Computed values

| Crystal | Space group | System | Method | Remark | Result | experimental value |
|---|---|---|---|---|---|---|
| fcc scandium dihydride | - | - | LDA | doubtful | shear sound speed (polycrystalline) 4.833 km s⁻¹; elastic Debye temperature θD 779.2 K | - |
| tin antimonide | I4mm, tetragonal | - | r2SCAN | - | in-plane ρ0 × λ (⊥ c) 10.27 10⁻¹⁶ Ω m²; out-of-plane (c-axis) ρλ product 88.95 10⁻¹⁶ Ω m² | - |
| WMoN | I-4m2 | on the lattice of WMoC | PBE | - | N(E) within ~0.2 eV of EF 0.656 states/eV per atom | - |
| Ta3Sn | Pm-3n, cubic | - | r2SCAN | - | D_calc 14.80 g/cm3; mean nearest-neighbour (NN) spacing 2.725 angstrom; a-axis lattice constant 5.295 angstrom; average distance from the Ta site to its 14 nearest neighbors 3.077 angstrom | a = 5.28 Å (A15, high state of order) |
| rock-salt TaC | Fm-3m | - | r2SCAN | - | e-ph coupling constant 0.978; mean free path of electrons at 300 K 3.634 nm | electron–phonon coupling constant 0.62 |
| Ga2AlPSb2 | I-4m2 | - | PET-OMat-S (machine-learned potential) | - | modulus of rigidity (Hill average) 32.66 GPa; polycrystalline Young's modulus (Hill) 81.14 GPa; c11 103.6 GPa; c12 19.06 GPa; c13 36.08 GPa; c33 82.53 GPa | - |
| YAgSn | P63mc, hexagonal | - | r2SCAN | - | formation enthalpy -0.68 eV per atom | - |
| hexagonal close-packed zinc | - | (0001) plane strained biaxially by +1.2% | PBEsol | - | cell volume per atom 14.1 Å^3/atom | unstrained Zn (P63/mmc): volume 15.21 Å³/atom (diffraction) |
| RuPtAgGa | F-43m, cubic | - | PBEsol | - | calculated VBM–CBM gap 0.00 eV | - |
| Ta3Ni | Pm-3m, cubic | keeping the Mo3Ni lattice | PBEsol | - | magnetization M 0.00 Bohr magnetons per atom | - |
| body-centered cubic sodium | - | - | PET-OMat-S (machine-learned potential) | - | cell volume per atom 36.9 Å^3/atom | volume 39.49 Å³/atom (293 K, diffraction) |
| Hf2ZrC2N | P3m1, trigonal | - | LDA | - | N(E) within ~0.2 eV of EF 0.168 states/eV per atom | - |